Computed values

nickel diantimonide (NiSb2) [Pnnm], (010) surface plane, 12.5 Å film by PET-OMat-S (machine-learned potential) → γ_surf 0.72 J/m^2
ordered Sb2S1.5Te1.5 [Cm], nanosheet, 1 layer by r2SCAN+D4 (remark: doubtful: it includes the strain energy of another functional's geometry) → E_f -0.12 eV per atom
SnGeO4 [Pnc2] by DFT-LDA (remark: doubtful: it includes the strain energy of another functional's geometry) → enthalpy of mixing ΔH_mix from the Pbcn end members SnO2 and GeO2 35.61 meV atom⁻¹
A15 Zr3Au [Pm-3n], neutral Au vacancy, 32-atom cell, Zr-rich by DFT (PBE) → defect formation energy 2.65 eV
In3As2Sb [P3m1], (11-20) surface plane, 8.8 Å film by DFT (PBEsol) → IP 4.79 eV
Li3Zn2SbO6 [C2/m] by DFT-LDA → average volume per atom 9.2 Å3/atom
Zr2IrAuSn2 [R3m], (11-20) surface, 11.3 Å film by MACE-MPA-0 (machine-learned potential) → γ_surf 1.35 J/m^2
BC8 germanium by DFT-LDA → average volume per atom 20.9 Å3/atom [expt.: Ge (Fd-3m): volume 22.63 Å³/atom (diffraction)]
Si7Ge [R3] by DFT-LDA → average volume per atom 17.7 Å3/atom
germanium monosulfide (GeS) [R3m], neutral Ge vacancy (V_Ge), 32-atom cell by DFT (PBEsol) → avg. 1NN radial relaxation around the defect (+ outward, − inward) 0.030 angstrom, maximum host-atom displacement 0.108 angstrom
ZnIn2 [I4/mcm], (101) surface, 8.4 Å film by MACE-MPA-0 (machine-learned potential) → γ_surf 0.43 J/m^2
titanium trialuminide (TiAl3) [C2/m], Hf substituting for Ti (Hf_Ti), 1 in 6 by PW91 → density of states N(E) averaged over approximately EF ± 0.4 eV 0.570 states/eV per atom
ZrSnS4 [P2/m], nanosheet, 2 layers by r2SCAN+D3(BJ) → IP 6.91 eV
ZrSiC2 [P63mc], (10-10) surface plane, 14.2 Å film by PET-OMat-S (machine-learned potential) → γ_surf 0.61 J/m^2
In2AlP2Sb [Imm2], neutral In vacancy (V_In) (next to 4 P), 30-atom cell, from the pure elements by DFT (PBEsol) → defect formation energy 3.58 eV
La2ScInO6 [P21/c] by DFT (PBE) → average electron effective mass 0.60 m_e
W3S4Se2 [Cm], neutral S vacancy (V_S) (site 3 of 4), 27-atom cell by r2SCAN0 → calculated widest gap in the density of states around EF 1.883 eV, calculated ε(lowest unoccupied) − ε(highest occupied) 1.883 eV
SiO2 [Pna21], (010) surface, 7.0 Å film by DFT (PBEsol) → γ_surf 2.02 J/m^2 [expt.: SiO2 (amorphous): mean surface energy 0.26 J/m² (296 K, total surface energy (enthalpy), heat of solution)]
FeB-type titanium monosilicide [Pnma], (001) surface plane, 5.0 Å film by DFT (PBEsol) → γ_surf 2.65 J/m^2
ordered GeS0.5Te0.5 [Cm], (010) surface plane, 4.0 Å film by DFT (PBE) → calculated band-gap energy 1.04 eV
B2AsSb [R3m], (11-20) surface, 3.5 Å film by DFT-LDA → IP 5.34 eV
LiAuAsCl [Pmmn], (010) surface, 9.5 Å film by DFT (PBE) → density of states N(E) averaged over approximately EF ± 0.2 eV 0.155 states/eV per atom
WTeO6 [R-3] by DFT (PBEsol) → average volume per atom 12.3 Å3/atom
chalcopyrite AgInSe2 [I-42d], (110) surface, 8.6 Å film by r2SCAN meta-GGA → calculated band-gap energy 1.43 eV [expt.: bulk AgInSe2 (chalcopyrite, I-42d): band gap 1.24 eV (300 K)]
GaAl2P3 [Imm2], As substituting for P (As_P) (next to 2 Al and 2 Ga), 1 in 15 by DFT (PBEsol) → substitutional energy 0.26 eV
ordered MgSn0.5Si0.5O3 [R3] by r2SCAN meta-GGA → E_f -2.66 eV per atom
KHg2, (110) film, about 11 Å thick, with In for the outermost Hg by r2SCAN meta-GGA → density of states N(E) averaged over approximately EF ± 0.2 eV 0.543 states/eV per atom
ordered Hf0.125Zr0.875O2 [P1] by DFT (PBEsol) → E_f -3.58 eV per atom
Fe2PtNi [Cmmm] by r2SCAN meta-GGA → length of lattice vector a 5.199 angstrom, unit-cell edge length b 7.337 angstrom, c 2.663 angstrom
Ga3BAs4 [P-43m] by MACE-MPA-0 (machine-learned potential) → enthalpy of mixing ΔH_mix from the F-43m end members BAs and GaAs 115.9 meV atom⁻¹
W3Ge2Si4 [Fmm2], (100) surface plane, 4.6 Å film by optB86b-vdW → electron work function 4.86 eV
lithium thiophosphate (Li3PS4) [I-42m] by r2SCAN meta-GGA → length of lattice vector a 5.566 angstrom, c 10.09 angstrom